First-principles data

Within revPBE+D3(BJ), rhombohedral ordered CdSe0.5Te0.5 (R3m) (+2% biaxial strain parallel to (0001)) is found to have a volume of 31.8 Å³/atom. Within LDA, trigonal ordered BeCd2Se1.5Te1.5 (P3m1) is found to have a volume of 26.0 Å³/atom. orthorhombic ordered Hf0.5Zr0.5O2 (Cmmm) (uniaxially strained by +1% along [001]) was studied in GGA-PBE, where its volume equals 12.9 Å³/atom. trigonal LiLuCr3O8 (P3m1) was studied in PBE+U, where its energy of formation equals -2.47 eV/atom. orthorhombic TiTaCo3Al3 (Pmm2) (at a pressure of 6 GPa) was studied in LDA, where its density of states within about 0.2 eV of the Fermi level equals 0.892 states/eV per atom. tetragonal Mg5Cu2O7 (I4/mmm) was studied in GGA-PBE, where its net moment equals 0.12 μB/atom. Within PET-OMat-S (machine-learned potential), ZnAl2S4 (Fd-3m) is found to have a volume of 18.3 Å³/atom. As measured, it has a volume of 17.88 Å³/atom (diffraction). monoclinic ordered Sn0.4Ge0.6Te (C2/m) was studied in MACE-MPA-0 (machine-learned potential) (remark: without LO-TO splitting), where its top optical phonon equals 137 cm-1. Within GGA-PBE, Si is found to have a shear modulus (Hill average) of 61.53 GPa, a Young's modulus (Hill average) of 149.6 GPa, an elastic constant C11 of 149.7 GPa, an elastic constant C44 of 74.19 GPa and a transverse speed of sound in a polycrystal of 5.237 km/s. Experimentally, it has a shear modulus of 68.1 GPa (treated as isotropic solid), a Young's modulus of 160 GPa (298 K), a C11 of 165.78 GPa (single crystal, 298 K), a C44 of 79.6 GPa (cubic, single crystal, 298 K) and a transverse speed of sound of 5.84 km/s (approximate). Within PET-OMat-S (machine-learned potential), orthorhombic ordered In0.5Al0.5As0.75P0.25 (Amm2) is found to have a volume of 25.6 Å³/atom. Within GGA-PBE, Co2Ni3Al5 (Cmmm) (remark: doubtful: it includes the strain energy of another functional's geometry) is found to have an energy of formation of -0.61 eV/atom. Within GGA-PBE, La2Mn17C2 (C2/m) is found to have an energy of formation of 0.01 eV/atom. Within LDA, cubic Cs2PbCuBr6 (Fm-3m) (remark: doubtful) is found to have a density of states within about 0.2 eV of the Fermi level of 0.228 states/eV per atom. Within GGA-PBEsol, tetragonal AuAgZn2 (P4/mmm) is found to have a density of 11.89 g/cm³, a mean distance to the nearest neighbour of 2.711 Å, a lattice constant a of 4.257 Å, a lattice constant c of 3.357 Å and a mean distance from the Zn site to its 12 nearest neighbours of 2.810 Å. Li2CrF6 (P42/mnm) (+1% uniaxial strain along [001]) was studied in PBE+U, where its net moment equals 0.22 μB/atom. Hf2V2Si3Ge (Pm) (+2.4% biaxial strain in the (001) plane, other dimensions held) was studied in SCAN, where its density of states within about 0.2 eV of the Fermi level equals 0.546 states/eV per atom. GePbCSn (P3m1) (at 4 GPa) was studied in rev-vdW-DF2, where its change in volume equals -6.337 %. Within HSE, orthorhombic SrO2 (Cmmm) (at a pressure of 4 GPa) is found to have a calculated band gap of 4.46 eV. tetragonal TaAs (I41md) was studied in PET-OMat-S (machine-learned potential), where its volume equals 17.6 Å³/atom. Within GGA-PBEsol, TaNbP2 (Imm2) is found to have an energy of formation of -1.07 eV/atom. hexagonal ScB5N6 (P-62m) was studied in revTPSS (remark: doubtful: it includes the strain energy of another functional's geometry), where its energy of formation equals -0.88 eV/atom. rhombohedral SrAl2B2S7 (R32) was studied in rSCAN, where its energy of formation equals -1.07 eV/atom. Within GLLB-SC, tetragonal CdSnO2 (P4/nmm) (at a pressure of 2 GPa) is found to have a mean electron mass of 0.58 m_e. Within SevenNet-l3i5 (machine-learned potential), PdPt2 (P63/mmc) is found to have an energy of formation of 0.10 eV/atom. zinc-blende CdS (F-43m) was studied in LDA, where its bulk modulus equals 64 GPa. In the lab, CdS (P63mc) shows a bulk modulus of 59 GPa. Ti4CN (I-4m2) (-1% biaxial strain in the (001) plane) was studied in rSCAN, where its density of states within about 0.2 eV of the Fermi level equals 0.462 states/eV per atom, its energy relative to the unstrained cell equals 3.940 meV/atom and its mean in-plane stress, positive in tension equals -4.944 GPa. trigonal YLuAl2O6 (P-3m1) (-0.8% biaxial strain parallel to (0001)) was studied in GGA-PBE, where its lattice constant a equals 3.403 Å, its lattice constant c equals 11.58 Å, its density equals 5.919 g/cm³, its mean distance to the nearest neighbour equals 1.941 Å, its shortest distance from Lu to its first shell of neighbours equals 2.215 Å and its longest distance from Lu to its first shell of neighbours equals 2.215 Å. Within GW (G₀W₀@PBEsol), Y3InAlN5 (Cm) is found to have a calculated band gap of 2.09 eV. orthorhombic AuAgGa4 (Pmn21) was studied in GGA-PBEsol, where its lattice constant a equals 3.565 Å, its lattice constant b equals 7.005 Å, its lattice constant c equals 8.447 Å, its density equals 9.190 g/cm³ and its mean distance to the nearest neighbour equals 2.644 Å. orthorhombic Cd2ZnSeTe2 (Imm2) was studied in Stillinger-Weber (force field), where its volume equals 29.9 Å³/atom. Within EAM (force field), WMo (Ama2) (+2.4% biaxial strain in the (010) plane) is found to have a volume of 17.0 Å³/atom. zinc-blende CdTe (F-43m) was studied in PET-MAD-S 1.6 (machine-learned potential) (remark: without LO-TO splitting), where its top optical phonon equals 131 cm-1. When CdTe (F-43m) is measured, the highest zone-centre phonon is 141 cm⁻¹ (Raman scattering).